## ordered Sr₀.₅Ba₀.₅TiO₃ (space group No. 123)
PBEsol results
volume: 12 Å³ per atom

## β-Si3N4 (space group P63/m), at 5 GPa
PBEsol results
volume: 10 Å³ per atom
experimental value: Si3N4 (P63/m) at ambient pressure: volume 10.39 Å³/atom (150 K, diffraction)

## intermetallic RhCd₂ (space group No. 123), +0.8% biaxial strain in the (001) plane
WC results
volume: 21 Å³ per atom

## TaVS5 (space group I4mm)
PBEsol results
volume: 31 Å³ per atom